Compound, Symmetry, Case, Functional, Remark, Result, observed
Al₂Sc₃BN₆, P3m1, -, PET-OMAD-S (machine-learned potential), -, mean atomic volume 11.6 Å³/atom, -
low cristobalite (SiO₂), -, uniaxial strain ε = -1% along [110], BKS (force field), -, mean atomic volume 13.1 Å³/atom, "unstrained SiO2 (P41212): volume = 14.40 Å³/atom (338 K, diffraction)"
Ga4Sb3As, P-43m, "+2% uniaxial strain along [001], other dimensions held", PBEsol, -, electronic density of states near the Fermi level (within about 0.2 eV) 0.023 states/eV per atom; elastic strain energy 2.604 meV per atom; σ_uniaxial (tensile > 0) 1.678 GPa, -
zinc-blende GaN, F-43m, +2.4% uniaxial strain along [001], LDA, -, mean atomic volume 11.3 Å³/atom, unstrained GaN (P63mc): volume = 11.52 Å³/atom (diffraction)
Ru, -, (0001)-plane biaxial strain: +1.5%, PBEsol, -, calculated energy band gap 0.00 eV, "unstrained Ru (hexagonal, P63/mmc): band gap = 0 eV (a metal, no gap)"
FeMg₂H₆, Fm-3m, -, r²SCAN, -, calculated energy band gap 2.47 eV, -
Ga₄PAs₃, P-4m2, -, GW (G0W0@PBE), -, calculated energy band gap 1.57 eV, "Ga4PAs3 (alloy, F-43m): band gap = 1.72 eV (film, photoluminescence)"
AlFeLa₂O₆, Fm-3m, -, PBEsol+U, -, magnetization M 0.50 μB/atom, -
MoWS₄, -, freestanding sheet, HSE06, -, electron affinity (EA) 4.07 eV, -
GeSi₂N₄, Cc, (010)-plane biaxial strain: -1%, PBE, -, a-axis lattice constant 6.535 angstrom; lattice constant b 9.480 angstrom; lattice parameter c 5.683 angstrom; crystallographic density Dx 4.255 g/cm3; mean NN distance 1.759 angstrom; shortest center-to-vertex distance in the Ge coordination polyhedron 1.833 angstrom, -
GeSi₅N₈, I-4, (100)-plane biaxial strain: +4.5%, GFN1-xTB (tight binding), -, me* 0.77 m₀, -
B₄Al₂Sb₂PN₃, Pm, -, MACE-MPA-0 (machine-learned potential), -, B0 48 GPa, -
Al₂NP, P3m1, -, r2SCAN+D3(BJ), -, mean atomic volume 13.7 Å³/atom, -
BCT-ZnO, -, (001)-plane biaxial strain: -0.5%, PBE, without LO-TO splitting, highest Γ-point phonon frequency 551 cm^-1, "ZnO (P63mc): highest zone-centre phonon = 552 cm⁻¹ (the silent B1 mode, at 10 K, by inelastic neutron scattering, on a single crystal)"
B2NP, P-6m2, -, GLLB-SC, -, calculated energy band gap 0.65 eV, -
VNb₂N₃, Immm, P = 4.5 GPa, WC, -, electronic density of states near the Fermi level (within about 0.2 eV) 0.590 states/eV per atom; DOS spin polarization near EF 15.62 %; maximum spin magnetic moment on a single atom 0.756 Bohr magnetons, -